| Crystal | Space group | lab value | Functional | Volume per atom [A^3/atom] |
|---|---|---|---|---|
| YCu₁₁Zn intermetallic | C2/m, #12 | - | r2SCAN | 13.1 |
| potassium barium lanthanum fluoride (KBa₂LaF₈) | I4̄m2, #119 | - | r2SCAN | 18.5 |
| holmium aluminum germanide (HoAlGe) | Cmcm, #63 | - | r2SCAN | 19.9 |
| Ca₂Mn₂Ni₁₅ intermetallic | R3̄m, #166 | - | r2SCAN | 12.7 |
| CaPdUO6 | P-31c | - | r2SCAN | 13.8 |
| Sr₂Pt₃Au₄ intermetallic | Fmmm, #69 | - | r2SCAN | 20.1 |
| La₆PSe₃S₂ | C2/m, #12 | - | r²SCAN+rVV10 | 27.1 |
| rubidium holmium tin telluride (RbHoSnTe₃) | P2₁/m, #11 | - | r²SCAN+rVV10 | 37.8 |
| VIr₂Pd intermetallic | Ama2, #40 | - | r2SCAN | 13.9 |
| KEuSiS₄ | P2₁/m, #11 | KEuSiS4 (P21): volume = 24.64 Å³/atom (170 K, diffraction) | r2SCAN | 25.3 |
| lithium protactinium uranium selenide (Li₃Pa₃USe₈) | R3̄m, #166 | - | r2SCAN | 25.6 |
| D03 TbMg₃ | - | volume = 24.27 Å³/atom (diffraction) | r2SCAN | 24.4 |
| Ca₃LaZn₈ intermetallic | R3m, #160 | - | r2SCAN | 20.0 |
| MoCo₂Ir intermetallic | Cmcm, #63 | - | r2SCAN | 12.6 |
| ScPSe₂S₂ | P1̄, #2 | - | r²SCAN+rVV10 | 23.8 |
| C₁₆H₁₃ClN₂S | P1̄, #2 | - | r²SCAN+rVV10 | 10.1 |
| NiPt₂Zn₃ intermetallic | P4/mmm, #123 | - | r2SCAN | 13.3 |
| Sc₂AuSn intermetallic | I4/mmm, #139 | - | r2SCAN | 20.6 |
| TiRh4Al5 | P4/mmm | - | r2SCAN | 13.8 |
| Zr₂Ag intermetallic | P4/nmm, #129 | Zr2Ag (I4/mmm): volume = 21.08 Å³/atom (diffraction) | r2SCAN | 21.1 |
| Ag₂AlGeSe₄ | I4̄, #82 | - | r²SCAN+rVV10 | 25.4 |
| Ti₂ZnGa intermetallic | P4/mmm, #123 | - | r2SCAN | 15.5 |
| Ti₄Rh₅Ga intermetallic | P4/mmm, #123 | - | r2SCAN | 14.5 |
| MgAuGa₅ intermetallic | P4/mmm, #123 | - | r2SCAN | 18.6 |
| Cs₆HI₂Cl₃ | C2/m, #12 | - | r²SCAN+rVV10 | 45.5 |
| NbIr₂Cu intermetallic | I4/mmm, #139 | - | r2SCAN | 14.5 |
| ScMgAuZn intermetallic | F4̄3m, #216 | - | r2SCAN | 17.9 |
| C₆H₁₂MnN₈O₂ | C2/c, #15 | volume = 10.11 Å³/atom (99 K, diffraction) | r²SCAN+rVV10 | 9.4 |
| Ba₆Au₂I₃Br | C2/m, #12 | - | r²SCAN+rVV10 | 41.0 |
| Ba₂Pd₆InBi intermetallic | C2/m, #12 | - | r2SCAN | 24.5 |
| palladium copper germanide (Pd₁₄CuGe) | Amm2, #38 | - | r2SCAN | 14.7 |
| K3Fe5F15 | Pbam | K3Fe5F15 (Pba2): volume = 13.96 Å³/atom (diffraction) | r²SCAN+U | 14.0 |